Computed values

tetragonal ZnSe (P42/mnm, No. 136), -1.5% biaxial strain in the (100) plane; MACE-MPA-0 (machine-learned potential); volume: 25 Å^3/atom; vs experimental value: unstrained ZnSe (F-43m): volume 22.76 Å³/atom (diffraction)
Ni6Au2Sn4BiSb (P1); DFT (r2SCAN); volume: 18 Å^3/atom
orthorhombic Cu2AgTi (Pmm2, No. 25); DFT (PBEsol); volume: 14 Å^3/atom
AuCu3-type Pd3Lu; DFT (r2SCAN); compression modulus: 149 GPa
trigonal ordered SnTe0.25S1.75 (P3m1, No. 156), -1.5% biaxial strain in the (0001) plane; HISS; m_e*: 0.42 mₑ
tetragonal MoTi4HfSi4 (P4/m, No. 83); DFT-LDA (remark: doubtful: it includes the strain energy of another functional's geometry); ΔH_f: -0.8 eV/atom
tetragonal SnO2 (I4/m, No. 87), +3.38% shear strain between [100] and [001]; HSE06@PBE; calculated direct band gap: 3.749 eV; vs experimental value: unstrained SnO2 (rutile, P42/mnm): band gap 3.8 eV (powder, UV-vis-NIR diffuse reflectance)
hexagonal ordered Ge0.75Si0.25C (P-6m2, No. 187); rev-vdW-DF2; volume: 15 Å^3/atom